Calculated properties

We ran hybrid DFT (HSE06) on Mn2Au4Zn3 in C2/m and found that its magnetization M is 1.0 μ_B/atom. When hexagonal FeGe is calculated with MS2, the magnetization M is 0.7 μ_B/atom. In experiments on FeGe (cubic B20, P213), the saturation moment per atom is 0.5 μB. When Hg₃Mn₄S₃Te₄ in R3m (same cell size and shape as Hg₃Zn₄S₃Te₄) is calculated with DFT (PBEsol), the magnetization M is 1.4 μ_B/atom. We ran hybrid DFT (HSE06) on Mn3CdGe2 in P6/mmm and found that its magnetization M is 1.6 μ_B/atom. When CeFeSi in P4/nmm is calculated with DFT (PBEsol), the magnetization M is 0.1 μ_B/atom. When Co₃AgSn₃ in Cm is calculated with AM05, the magnetization M is 0.2 μ_B/atom. We ran rMS-RPBEl on NiTa₂O₆ in Cmmm (remark: not the ground state) and found that its magnetization M is 0.2 μ_B/atom. When Hf₂Co₂Pt in P4/mbm is calculated with DFT (r2SCAN), the magnetization M is 0.3 μ_B/atom. When Os₄IrCoSi₂ in P4̄m2 (same cell size and shape as Mo₄IrCoSi₂) is calculated with DFT (PBEsol), the magnetization M is 0.2 μ_B/atom. When TiMnCo4 in F-43m (-1.5% biaxial strain in the (001) plane) is calculated with AM05, the magnetization M is 1.2 μ_B/atom. When PbMnWO₆ in P312 (90° spiral magnetic order) is calculated with DFT (PBEsol), the magnetization M is 0.0 μ_B/atom. We ran hybrid DFT (HSE06) on Ba₃Tb₂O₅Cl₂ in I4/mmm ((110)-plane biaxial strain: +1.2%) and found that its magnetization M is 1.0 μ_B/atom. We ran BLYP+SOC on MnNi₅ in P6̄2m and found that its magnetization M is 0.9 μ_B/atom. When Ni₃Fe₃Cu₂ in Cmmm is calculated with TM, the magnetization M is 1.3 μ_B/atom. When VSn₃S₅Se₃ in Cm is calculated with DFT (PBEsol), the magnetization M is 0.1 μ_B/atom. We ran DFT (PBEsol) on NiLu₂S₄ in Fd3̄m (remark: not the ground state) and found that its magnetization M is 0.3 μ_B/atom. We ran vdW-DF-cx on CoPt₄ in I4/mmm and found that its magnetization M is 0.5 μ_B/atom. We ran MVS on MoSbF6 in R-3 and found that its magnetization M is 0.4 μ_B/atom. We ran r²SCAN+rVV10 on Na6CrFeSi2C2O14 in Pm (+1.5% shear strain between [010] and [100]) (remark: not the ground state) and found that its magnetization M is 0.3 μ_B/atom. When Co₃Ti₂Si in P3̄m1 is calculated with PBEsol+SOC, the magnetization M is 0.4 μ_B/atom. When TaNi₇ in C2/m (FM spin arrangement) is calculated with DFT (PBEsol), the magnetization M is 0.0 μ_B/atom. When CrCdO₆I in P3̄1c (collinear AFM, moments changing sign from one (0001) plane to the next) is calculated with DFT (r2SCAN), the magnetization M is 0.0 μ_B/atom. We ran DFT (PBEsol) on Fe3Ir in P4/mmm (+2.4% biaxial strain in the (001) plane) and found that its magnetization M is 2.2 μ_B/atom. We ran optPBE-vdW on MnFePd₂Ni₄ in Pmm2 and found that its magnetization M is 1.2 μ_B/atom.